DFT results

- Bi2O2Se in I4/mmm: r2SCAN average volume per atom 18.7 Å3/atom [experimental value: volume = 18.49 Å³/atom (diffraction)]
- Ca4S3Se in P4/mmm, at 0.5 GPa: TM average volume per atom 23.4 Å3/atom
- TaMoSi in P-62m: HISS average volume per atom 15.0 Å3/atom
- Mg2NF in I41/amd, at 20 GPa: PET-OMat-S+D3(BJ) (machine-learned potential) average volume per atom 9.3 Å3/atom [experimental value: Mg2NF (I41/amd) at ambient pressure: volume = 11.00 Å³/atom (diffraction)]
- HfZrCS in P63mc: OFR2 average volume per atom 14.9 Å3/atom
- Ni5AuSn6 in R-3, (0001)-plane biaxial strain: -1.5%: HSE06 average volume per atom 17.6 Å3/atom
- Li2N3Br in P4/mbm: optB88-vdW average volume per atom 14.8 Å3/atom
- L21 Fe2MnGa: r2SCAN+rVV10 (remark: not the ground state) average volume per atom 12.3 Å3/atom